When ordered Sn₀.₁₂₅Ge₀.₈₇₅Se (#8) is calculated with optB88-vdW, the atomic volume is 26.2 A^3/atom.

When Ba₂CeZrO₆ (#123) is calculated with GGA-PBEsol, the atomic volume is 16.0 A^3/atom.

When wurtzite GaAs (#186) (ε_biax = +1% in the (10-10) plane) is calculated with PBEsol+D3, the atomic volume is 23.1 A^3/atom. Experiment gives unstrained GaAs (F-43m) a volume of 22.59 Å³/atom (diffraction).

When PbTiCSn (#25) (at p = 2 GPa) is calculated with PBE+D3(BJ), the atomic volume is 21.1 A^3/atom.